First-principles data

At the GGA-PBEsol level, a sheet of InGaS2 (+0.5% biaxial strain in its plane) (remark: without LO-TO splitting) shows a highest-frequency Γ mode without LO–TO splitting of 330 cm-1.

At the CHGNet 0.3.0 (machine-learned potential) level, rock salt hafnium(III) nitride (external pressure of 4 GPa) (remark: without LO-TO splitting) shows a highest-frequency Γ mode without LO–TO splitting of 261 cm-1.

According to GGA-PBEsol, diplatinum silicide (space group I4/mmm) (+2.4% (110) biaxial strain) (remark: without LO-TO splitting) has a highest-frequency Γ mode without LO–TO splitting of 326 cm-1.

At the SevenNet-0 (machine-learned potential) level, Sc2Ga2AlN5 (space group R3m) (remark: without LO-TO splitting) shows a highest-frequency Γ mode without LO–TO splitting of 722 cm-1.

At the r2SCAN meta-GGA level, wurtzite magnesium monosulfide (space group P63mc) (remark: without LO-TO splitting) shows a highest-frequency Γ mode without LO–TO splitting of 342 cm-1. When MgS (Fm-3m) is measured, the highest zone-centre phonon is 240 cm⁻¹ (infrared spectroscopy).

At the GFN1-xTB (tight binding) level, In5ScN6 (space group P31m) (remark: without LO-TO splitting) shows a highest-frequency Γ mode without LO–TO splitting of 542 cm-1.

According to PET-OMat-S (machine-learned potential), ZnCr2Te4 (space group Fd-3m) (remark: without LO-TO splitting) has a highest-frequency Γ mode without LO–TO splitting of 244 cm-1.

According to MACE-MPA-0+D3(BJ) (machine-learned potential), MgZnCl4 (space group P2/m) (remark: without LO-TO splitting) has a highest-frequency Γ mode without LO–TO splitting of 315 cm-1.

At the SevenNet-l3i5 (machine-learned potential) level, cubic zirconium oxide (remark: without LO-TO splitting) shows a highest-frequency Γ mode without LO–TO splitting of 547 cm-1. Experiment gives ZrO2 (monoclinic, P21/c) a highest zone-centre phonon of 757 cm⁻¹ (highest Raman-active mode, Raman spectroscopy).

According to SevenNet-l3i5+D3(BJ) (machine-learned potential), MgSn7O8 (space group R3m) (remark: without LO-TO splitting) has a highest-frequency Γ mode without LO–TO splitting of 566 cm-1.

At the DFT-LDA level, Ge3Si (space group R3m) (-2.25% equibiaxial strain in (0001), other strain components zero) (remark: without LO-TO splitting) shows a highest-frequency Γ mode without LO–TO splitting of 424 cm-1.

At the CHGNet 0.3.0 (machine-learned potential) level, Al2PSb (space group P3m1) (remark: without LO-TO splitting) shows a highest-frequency Γ mode without LO–TO splitting of 361 cm-1.

At the GGA-PBEsol level, Ge2SeS (space group P4/mmm) (remark: without LO-TO splitting) shows a highest-frequency Γ mode without LO–TO splitting of 129 cm-1.

At the GGA-PBEsol level, zirconium silicon sulfide (space group P4/nmm) (+1.2% (001) biaxial strain) (remark: without LO-TO splitting) shows a highest-frequency Γ mode without LO–TO splitting of 348 cm-1. Experimentally, unstrained ZrSiS (tetragonal PbFCl-type, P4/nmm) has a highest zone-centre phonon of 347 cm⁻¹ (single crystal, 300 K, Raman spectroscopy).

According to r2SCAN meta-GGA, a two-dimensional structure of platinum(IV) selenide (lattice fixed to that of HfSe2) (remark: without LO-TO splitting) has a highest-frequency Γ mode without LO–TO splitting of 229 cm-1.

At the r²SCAN+D3(BJ) level, orthorhombic tridymite (silicon(IV) oxide) (space group C2221) (remark: without LO-TO splitting) shows a highest-frequency Γ mode without LO–TO splitting of 1263 cm-1. Measurements on SiO2 (rutile (stishovite), P42/mnm) find a highest zone-centre phonon of 967 cm⁻¹ (Raman scattering).

At the GGA-PBEsol level, HfNF (space group F-43m) (-1.2% uniaxial deformation along [111]) (remark: without LO-TO splitting) shows a highest-frequency Γ mode without LO–TO splitting of 547 cm-1.

According to PET-OMAD-S (machine-learned potential), PbSi5Ge6 (space group P-4m2) (remark: without LO-TO splitting) has a highest-frequency Γ mode without LO–TO splitting of 390 cm-1.

At the GGA-PBEsol level, mercury(II) sulfide (space group P63mc) (+2.25% (0001) biaxial strain) (remark: without LO-TO splitting) shows a highest-frequency Γ mode without LO–TO splitting of 274 cm-1. Measurements on unstrained HgS (cinnabar, P3121) find a highest zone-centre phonon of 347.6 cm⁻¹ (powder, Raman spectroscopy).

At the GGA-PBEsol level, B2 PtAl (remark: without LO-TO splitting) shows a highest-frequency Γ mode without LO–TO splitting of 225 cm-1.

At the r2SCAN meta-GGA level, In2AlAs3 (space group I-4m2) (-3.6% equibiaxial strain in (110), other strain components zero) (remark: without LO-TO splitting) shows a highest-frequency Γ mode without LO–TO splitting of 370 cm-1.

At the PET-OMAD-S+D3(BJ) (machine-learned potential) level, WMoSe4 (space group Pmmn) (-1.5% uniaxial strain along [001]) (remark: without LO-TO splitting) shows a highest-frequency Γ mode without LO–TO splitting of 350 cm-1.

At the PET-OMat-S (machine-learned potential) level, MnPtNi2 (space group R-3m) (remark: not the ground state; without LO-TO splitting) shows a highest-frequency Γ mode without LO–TO splitting of 284 cm-1.

At the GGA-PBE level, 15R-zinc(II) sulfide (space group R3m) (remark: without LO-TO splitting) shows a highest-frequency Γ mode without LO–TO splitting of 325 cm-1. Experimentally, ZnS (F-43m) has a highest zone-centre phonon of 277 cm⁻¹ (Raman scattering at room temperature).